Simulation summary

With PBE, we obtain for orthorhombic SnHf₃O₈ (space group Immm) an electron effective mass of 0.49 m_e.

With r²SCAN, we obtain for monoclinic Hf₅ZrCN₅ (space group Cm) a formation energy of -1.9 eV/atom.

Calculations on zinc-blende CdTe (space group F-43m) with RPBE+D3 yield a volume of 35 Å³/atom. Measurements on CdTe (F-43m) find a volume of 34.01 Å³/atom (diffraction).

With PBEsol, we obtain for P substituting for O (2-fold site) in ZnWO4 (space group P2/c) (1 in 16) a net spin moment of the cell of 1 μB and a largest spin moment on one atom of 0.268 μB.

With PBEsol, we obtain for Sr substituting for Th in ThTc2Si2 (space group I4/mmm) (under +1.6% of biaxial strain in the (001) plane (on the ordered crystal's own axes), 1 in 5) a density of states within about 0.4 eV of the Fermi level of 0.861 states/eV per atom.

With r²SCAN, we obtain for monoclinic ScGaYAlN₄ (space group Pm) (remark: doubtful) a hole mass (harmonic mean over directions) of 1.304 m_e.

With PBEsol, we obtain for the NaCl-type RbBr(110) surface (12.1 Å film) a surface energy of 0.2 J/m2.

Calculations on cubic InP (space group F4̄3m) with optB86b-vdW (remark: doubtful: it includes the strain energy of another functional's geometry) yield a formation energy of -0.2 eV/atom. When it is measured, the formation enthalpy is -88.7 kJ/mol, or -0.46 eV/atom (298 K).

With r²SCAN, we obtain for the orthorhombic TaAl(010) surface (space group Cmmm) (10.5 Å film) (remark: doubtful: it includes the strain energy of another functional's geometry) a surface energy of 2.1 J/m2.

With PBE, we obtain for a S_N center (next to 3 Al and 3 Nb) in monoclinic Nb₂AlN₃ (space group C2/m) (1 in 18) a density of states within about 0.4 eV of the Fermi level of 0.308 states/eV per atom.

Calculations on tetragonal AlWMo (space group I4mm) with PBEsol yield a density of states within about 0.2 eV of the Fermi level of 0.766 states/eV per atom and a mean Fermi velocity of 3.551 10⁵ m/s.

With LDA, we obtain for a Cd_Al center (site 1 of 3) in monoclinic ordered Ga₀.₂₅Al₀.₇₅N (space group Pm) (1 in 12) a net spin moment of the cell of 1 μB and a largest spin moment on one atom of 0.441 μB.

With PBE+D3, we obtain for a neutral Ge vacancy (site 1 of 2) in CuGaGe2O6 (space group R3) (40-atom cell) (remark: doubtful) a density of states within about 0.4 eV of the Fermi level of 0.279 states/eV per atom.

Calculations on the (100) surface of LaFeSi (space group P4/nmm) (4.0 Å film) with r2SCAN+rVV10 yield a density of states within about 0.2 eV of the Fermi level of 0.463 states/eV per atom, a spin polarisation near the Fermi level of -64.01 % and a largest spin moment on one atom of 1.657 μB.

Calculations on the monoclinic RhSi(010) surface (space group P2₁/c) (6.9 Å film) with RPBE (remark: doubtful: it includes the strain energy of another functional's geometry) yield a surface energy of 1.6 J/m2.

With r²SCAN, we obtain for monoclinic ordered Sc₀.₆Al₀.₄N (space group C2/m) a volume of 10 Å³/atom.

Calculations on a (0001)-oriented film of Cu (about 8 Å thick, with Ru for the outermost Cu) with PBE yield a work function of 5.5 eV.

Calculations on an Oᵢ⁰ center in hexagonal TaSe₂ (space group P6₃/mmc) (24-atom cell, Se-rich) with MACE-MPA-0 (machine-learned potential) (remark: doubtful: it includes the strain energy of another functional's geometry) yield a formation energy of -0.9 eV.

Calculations on cubic ordered Li₂Se₀.₇₅S₀.₂₅ (space group Pm3̄m) with PBE yield a computed band gap of 3.0 eV.

Calculations on Al substituting for Pt in FePtNi6 (space group P4/mmm) (1 in 4) with PBEsol yield a lattice constant a of 3.543 Å, a lattice constant c of 7.038 Å, a mean distance from the doped site to its 12 nearest neighbours of 2.510 Å and a change in volume per atom of -0.828 %.

Calculations on orthorhombic ordered Hf₀.₂₅Zr₀.₇₅N (space group Pmmm) with AM05 yield a density of states within about 0.4 eV of the Fermi level of 0.305 states/eV per atom.

With vdW-DF-cx, we obtain for the beta-Si₃N₄(0001) surface (4.4 Å film) (remark: doubtful: it includes the strain energy of another functional's geometry) a surface energy of 3.3 J/m2. In the lab, Si3N4 (phase not stated) shows a mean surface energy of 1.8 J/m² (powder, clean, not oxidised).

With HSE06, we obtain for the alpha-cristobalite SiO₂(100) surface (space group P4₁2₁2) (7.6 Å film) a computed smallest direct gap of 7.441 eV. Experimentally, bulk SiO2 (P42/mnm) has an optical gap of 8.75 eV (single crystal, 290 K, optical absorption threshold).

With BLYP, we obtain for the cubic LuIn₃(111) surface (space group Pm3̄m) (7.8 Å film) (remark: doubtful: it includes the strain energy of another functional's geometry) a surface energy of 0.3 J/m2.